{"compound": "FrIn3", "space_group": "I-4m2", "method": "r2SCAN", "electrons per atom (filled shells, In 5s)": 1.2, "band centre from the valence band top (filled shells, In 5s) [eV]": -5.42, "electrons per atom (filled shells, In 5p)": 2.1, "band centre from the valence band top (filled shells, In 5p) [eV]": -2.61}
{"compound": "Mo3Cr", "space_group": "Cmmm", "method": "r2SCAN", "resistivity times mean free path along worst axis [×10⁻¹⁶ Ω m²]": 18.4}
{"compound": "AcPdPtO6", "space_group": "P-31c", "method": "r2SCAN", "volume [Å³/atom]": 14.2}
{"compound": "LaY4Pd5", "space_group": "P4/mmm", "method": "r2SCAN", "formation energy [eV/atom]": -0.86}
{"compound": "Fe2MnAl", "space_group": "Immm", "method": "r2SCAN", "states at the Fermi level per eV per atom of its element (Fe 3d)": 0.66, "states at the Fermi level per eV per atom of its element (Mn 3d)": 0.48, "states at the Fermi level per eV per atom of its element (Al 3p)": 0.30}
{"compound": "SrPd2Ga3", "space_group": "P6/mmm", "method": "r2SCAN", "absorption of a small sphere in water (400 to 700 nm) [μm²/μm³]": 28, "absorption of a small sphere in water (700 to 1350 nm) [μm²/μm³]": 4.7}
{"compound": "Rb3SrPb2F9", "space_group": "P-3m1", "method": "r2SCAN", "mean Bader charge (Rb) [e]": 0.92, "mean Bader charge (Sr) [e]": 1.70, "mean Bader charge (Pb) [e]": 1.57, "mean Bader charge (F) [e]": -0.84}
{"compound": "Mg2CuIn2", "space_group": "Ibam", "method": "r2SCAN", "states at the Fermi level per eV per atom of its element (Cu 3d)": 0.070, "states at the Fermi level per eV per atom of its element (In 5s)": 0.13, "states at the Fermi level per eV per atom of its element (In 5p)": 0.54}
{"compound": "CCTO (CaCu3Ti4O12)", "method": "HSE06", "calculated least direct gap [eV]": 3.33, "measured": "smallest direct gap 2.2 eV (powder, optical absorption at room temperature)"}
{"compound": "K2Co(SeO4)2·6H2O Tutton's salt", "method": "r²SCAN+U", "electron mass (along a) [m_e]": 0.61, "electron mass (normal to the ab plane) [m_e]": 0.64, "electron mass (along b) [m_e]": 0.66}
{"compound": "Si(SeO3)2", "space_group": "P21/c", "method": "r2SCAN", "electron mass (at 2° from c) [m_e]": 0.90, "electron mass (at 2° from the normal to the bc plane) [m_e]": 4.0, "electron mass (along b) [m_e]": 5.9}
{"compound": "YAlO3", "space_group": "Cmcm", "method": "HSE06", "calculated band gap [eV]": 5.74}
{"compound": "Sc3Co4Ga2", "space_group": "C2/m", "method": "r2SCAN", "mean Bader basin volume (Sc) [Å³]": 12.0, "mean Bader basin volume (Co) [Å³]": 17.7, "mean Bader basin volume (Ga) [Å³]": 18.7}
{"compound": "BaFeAgP", "space_group": "P4/nmm", "method": "r2SCAN", "formation energy [eV/atom]": -0.56}
{"compound": "Mn2Fe7", "space_group": "P-3m1", "method": "r2SCAN", "colour CIELAB (L*)": 74, "colour CIELAB (a*)": 0.00, "colour CIELAB (b*)": 2, "colour CIELAB (C*)": 2}
{"compound": "NpAm4O10", "space_group": "I4/mmm", "method": "r2SCAN", "mean Bader charge (Np) [e]": 2.63, "mean Bader charge (Am) [e]": 2.33, "mean Bader charge (O) [e]": -1.19}
{"compound": "TiW", "space_group": "P4/nmm", "method": "r2SCAN", "nearest neighbours (W–W) [Å]": 2.70, "nearest neighbours (Ti–W) [Å]": 2.75}
{"compound": "Rb2TcI2Cl4", "space_group": "I4/mmm", "method": "r²SCAN+rVV10", "electrons per atom (filled shells, Rb 4p)": 6.0, "band centre from the valence band top (filled shells, Rb 4p) [eV]": -9.63, "electrons per atom (filled shells, Tc 4d)": 5.3, "band centre from the valence band top (filled shells, Tc 4d) [eV]": -2.87, "electrons per atom (filled shells, I 5p)": 5.4, "band centre from the valence band top (filled shells, I 5p) [eV]": -1.10}
{"compound": "Au4Sn", "space_group": "C2/m", "method": "r2SCAN", "volume [Å³/atom]": 18.7}
{"compound": "Tl2PrPmS4", "space_group": "P2/m", "method": "r²SCAN+rVV10", "electron mass (along a) [m_e]": 0.61, "electron mass (along b) [m_e]": 0.73, "electron mass (normal to the ab plane) [m_e]": 5.2}
{"compound": "La3MnGaSe7", "space_group": "P63", "method": "r²SCAN+rVV10 shifted to the HSE06 gap", "refractive index at 589 nm (across c)": 2.90, "refractive index at 589 nm (along c)": 2.91}
{"compound": "BaZn2AlSi", "space_group": "I4mm", "method": "r2SCAN", "field gradient Vzz (Si) [×10²¹ V/m²]": 0.59, "field gradient's asymmetry (Si)": 0.00}
{"compound": "Cs2RbAcCl6", "space_group": "C2/m", "method": "r²SCAN+rVV10", "formation energy [eV/atom]": -2.54}
{"compound": "Nb2Co2InSb", "space_group": "I-42d", "method": "r2SCAN", "formation energy [eV/atom]": -0.26}